Simulation summary

Within r2SCAN meta-GGA, Ir_Si in beta-Si3N4 (1 of 18 replaced) is found to have a computed electronic gap between occupied and empty levels of 0.749 eV.
Hf4TaNb3N4 [I4mm] was studied in r2SCAN meta-GGA, where its average DOS within approximately ±0.4 eV of the Fermi level equals 0.461 states/eV per atom and its mixing enthalpy with respect to P4/nmm HfNbN and P4/nmm HfTaN equals 0.701 meV/atom.
a HfZrAs2S2(100) slab [Imm2] (7.1 Å thick film) was studied in r2SCAN+SOC, where its average DOS within approximately ±0.2 eV of the Fermi level equals 0.247 states/eV per atom.
Within rVV10, Cd substituting for Au in AuSb2S2 [P-1] (1 in 6) is found to have a cell length a of 4.070 Å, a unit-cell edge length b of 7.329 Å, a c lattice constant of 9.060 Å, an average distance from the impurity site to the 6 nearest atoms of 2.940 Å and a relative change in mean atomic volume of 1.619 %.
Pb_Al (next to 6 Al, 5 Pt and 2 Rh) in RhPt3Al4 [R3] (1 of 16 replaced) was studied in DFT (PBEsol), where its average DOS within approximately ±0.4 eV of the Fermi level equals 0.395 states/eV per atom.
Within r2SCAN meta-GGA, neutral v_Nb in NiNb2S6 [C2/m] (supercell size: 27 atoms, reference: pure elements) (remark: doubtful: it includes the strain energy of another functional's geometry) is found to have an E_f of 6.72 eV.
Within r2SCAN meta-GGA, the (100) surface of HfWO4 [P4/nmm] (5.3 Å film) (remark: doubtful: the cells may differ in a second way, such as a distortion that only some of them made, so their differences needn't come from the stated change) is found to have a surface energy of 1.86 J/m².
Within rev-vdW-DF2, a LaIr2GaGe(100) slab [P4/nmm] (10.5 Å thick film) is found to have an average DOS within approximately ±0.2 eV of the Fermi level of 0.598 states/eV per atom.
Sr3STeSe [P2/m] was studied in PBEsol+D3(BJ), where its heat of formation equals -2.17 eV atom⁻¹.
Mo_Ti (site 1 of 3) in Ti5Si [Cmmm] (1 of 30 replaced) was studied in WC (remark: doubtful: it includes the strain energy of another functional's geometry), where its substitutional energy equals 0.18 eV.
Within r2SCAN meta-GGA, a MnP-type IrSi(110) slab (7.0 Å thick film) is found to have a surface energy of 2.22 J/m².
MgB4 [Pnma] was studied in SCAN (remark: doubtful: it includes the strain energy of another functional's geometry), where its heat of formation equals -0.16 eV atom⁻¹. As measured, it has a formation enthalpy of -105.02 kJ/mol (powder, 298.15 K, equilibrium pressure).
a BaPbCl4(101) slab [P4/mmm] (16.3 Å thick film) was studied in DFT (PBEsol), where its surface energy equals 0.18 J/m².
Within HSE06+D3(BJ), Sb substituting for Se (site 3 of 4) in Nb2WReSe8 [Pmm2] (1 in 16) (remark: doubtful: the cells may be in different spin or electronic states, so their differences needn't come from the stated change) is found to have an average DOS within approximately ±0.4 eV of the Fermi level of 0.201 states/eV per atom, a spin polarisation near the Fermi level of -53.41 %, a total magnetic moment per cell of 1 μB and a maximum local spin moment of 0.553 μB.
Within r2SCAN meta-GGA, the (100) surface of PuTe2 [P4/nmm] (10.9 Å film) (remark: doubtful: it includes the strain energy of another functional's geometry) is found to have a surface energy of 0.50 J/m².
Within r2SCAN meta-GGA, neutral v_Sn in K2CdSn [Cmcm] (supercell size: 32 atoms, reference: pure elements) (remark: doubtful) is found to have an E_f of 1.77 eV.
Neutral Zn_Y (site 3 of 3) in Y6ZnGeN8 [P-42m] (supercell of 32 atoms) was studied in DFT (PBEsol), where its total magnetic moment per cell equals 1 μB and its maximum local spin moment equals 0.162 μB.
In4Al2N3P3 [Cm] was studied in DFT (PBEsol), where its average DOS within approximately ±0.4 eV of the Fermi level equals 0.110 states/eV per atom.
Within r2SCAN meta-GGA, InAlPSb [R3m] is found to have a cell length a of 4.238 Å and a c lattice constant of 42.19 Å.
NiPt3Cu12 [Im-3m] was studied in BEEF-vdW, where its average DOS within approximately ±0.4 eV of the Fermi level equals 0.523 states/eV per atom.
Within r2SCAN+rVV10+SOC, a Ti3Ga(100) slab [Pmmn] (9.2 Å thick film) is found to have an E_vac − EF of 4.43 eV.
Within MACE-MPA-0 (machine-learned potential), Ga_Si in WTi2C2Si [P63/mmc] (1 of 8 replaced) is found to have a substitutional energy of -0.01 eV.
Y2RhPd [I4/mmm] was studied in r2SCAN+D3(BJ), where its average DOS within approximately ±0.4 eV of the Fermi level equals 0.498 states/eV per atom.
SrCa2Te3 [Immm] was studied in HSE03, where its computed band-gap energy equals 2.17 eV.
Ta2C [P-31m] was studied in r2SCAN meta-GGA, where its average DOS within approximately ±0.2 eV of the Fermi level equals 0.329 states/eV per atom.
Within r2SCAN+D3(BJ), Se substituting for S (site 2 of 8) in ZrTi2SnS8 [P3m1] (1 in 24) is found to have a cell length a of 3.552 Å, a c lattice constant of 23.50 Å, an average distance from the impurity site to the 3 nearest atoms of 2.660 Å and a relative change in mean atomic volume of 0.591 %.
InGa3N4 [Pmm2] was studied in B1WC, where its computed maximum gap around the Fermi energy equals 1.988 eV and its computed electronic gap between occupied and empty levels equals 1.988 eV. Experiment gives InGa3N4 (alloy, P63mc) a band gap of 2.55 eV (film, 105 nm, 295 K, optical transmission).
Neutral Al_P (site 2 of 3) in Ga5Al3P3As5 [P3m1] (supercell of 48 atoms) was studied in DD-r2SCANH (remark: doubtful: the moment doesn't fit the electron count, so bands are partly filled on this k-mesh), where its computed maximum gap around the Fermi energy equals 0.561 eV, its computed electronic gap between occupied and empty levels equals 0.000 eV, its total magnetic moment per cell equals 1 μB and its maximum local spin moment equals 0.126 μB.
Within HLE17, TiS3 [Cmcm] is found to have a computed smallest direct gap of 0.592 eV. In the lab, TiS3 (P21/m) shows an optical gap of 1.0 eV (rounded literature value).
Within DFT (PBEsol), neutral v_Sn (site 2 of 2) in CdSnSe2 [P-1] (supercell of 24 atoms) is found to have a computed electronic gap between occupied and empty levels of 0.000 eV.
Ru_Ge in GeS2 [I-42d] (1 of 10 replaced) was studied in evGW0@r2SCAN, where its computed maximum gap around the Fermi energy equals 1.622 eV and its computed electronic gap between occupied and empty levels equals 1.622 eV. In the lab, undoped GeS2 (amorphous) shows an optical gap of 3.07 eV (298 K, Tauc gap).
ZrCoSi [P21/m] was studied in r2SCAN+rVV10 (remark: doubtful: the average over energy may be far from the value at the Fermi level itself, and can even change the other way), where its average DOS within approximately ±0.4 eV of the Fermi level equals 0.645 states/eV per atom.